First-principles data

With HSEsol, we obtain for HgCs₂Se₂ (space group No. 12) ((001) biaxial strain, ε = +2.4%) a theoretical smallest direct gap of 2.448 eV. Experimentally, HgCs2Se2 (Pbam) has an optical gap of 3.0 eV (at an unstated temperature, by diffuse reflectance, on a powder).

With B1WC, we obtain for Cu₂AgAsS₄ (space group No. 31) a theoretical smallest direct gap of 1.249 eV.

With HSE06, we obtain for orthorhombic WO₃ (space group No. 60) (ε_[001] = +3.6%, uniaxial) a theoretical smallest direct gap of 2.786 eV. Experimentally, unstrained WO3 (P21/c) has a smallest direct gap of 3.5 eV (direct optical gap, photoelectrochemical).

Calculations on CaAgSb (space group Pnma) (+0.5% biaxial strain in the (001) plane) with ωB97X yield a theoretical smallest direct gap of 4.774 eV and a median energy of optical transitions of 7.462 eV.

With LDA, we obtain for delafossite AgInO2 (space group R-3m) a theoretical smallest direct gap of 0.946 eV. In the lab, it shows a smallest direct gap of 3.0 eV (3-layer polytype, powder, diffuse reflectance).

Calculations on ZrK₂Cl₄Br₂ (space group No. 87) with DD-r2SCANH yield a theoretical smallest direct gap of 6.282 eV.

With r²SCAN, we obtain for ordered Sr₀.₅Ca₀.₅Ti₂O₅ (space group No. 1) ((100) biaxial strain, ε = -1%) a theoretical smallest direct gap of 3.353 eV.

Calculations on Al₄Ga₂As₃Sb₃ (space group No. 156) with HSE06 yield a theoretical smallest direct gap of 0.610 eV and a hole effective mass (harmonic mean over directions) of 0.233 mₑ.

Calculations on IrKSe₂ (space group No. 166) with DD-r2SCANH yield a theoretical smallest direct gap of 2.003 eV.

Calculations on Al5InP2As4 (space group P3m1) (+1% uniaxial strain along [1-100]) with vdW-DF-C09 yield a theoretical smallest direct gap of 1.314 eV.

With LDA, we obtain for CH₈N₄O₄S (space group No. 2) (1.5 GPa) a theoretical smallest direct gap of 5.307 eV.

Calculations on ordered SnSe₀.₅Te₀.₅ (space group No. 31) (ε_[100] = +0.8%, uniaxial) with evGW@r2SCAN yield a theoretical smallest direct gap of 1.118 eV.